First-principles data

Compound, Symmetry, System, observed, Theory, Remark, Result
FeCoSeTe, Pmm2, "sheet, 1 layer", -, LDA, -, density of states within about 0.2 eV of the Fermi level 0.483 states/eV per atom
δ-gallium(II) selenide, P6_3mc, -, volume = 24.41 Å³/atom (diffraction), PET-OMat-S+D3(BJ) (machine-learned potential), -, volume 24.5 Å³ per atom
Al5GaN6, Cm, "substitutional C impurity at the N site (site 1 of 6), 8.33% C", -, LDA, -, net spin moment of the cell 1 μB; largest spin moment on one atom 0.538 μB
ordered Mg0.5Zn0.5O(11-20), P3m1, 6.5 Å film, -, PET-OMat-S (machine-learned potential), -, surface energy 1.12 J/m²
Mo4Ta(0001), R-3m, 9.1 Å film, -, PBE, doubtful: it includes the strain energy of another functional's geometry, surface energy 2.92 J/m²
bismuth antimonide(11-20), R3m, 11.1 Å film, -, HSE06, "doubtful: the step to a band edge, which was taken from another method's bands, may not hold here", calculated smallest direct gap 0.414 eV
YLa(11-20), R3m, 3.7 Å film, -, PBE, -, work function 2.75 eV
4H-zinc sulphide, P6_3mc, -, "a = 3.82, c = 12.48 Å (4H); ZnS (phase not stated): density = 4 g/cm³ (pigment)", PBE, -, lattice constant a 3.848 Å; lattice constant c 12.60 Å; density 4.006 g/cm³; mean distance to the nearest neighbour 2.358 Å; shortest distance between two atoms 2.357 Å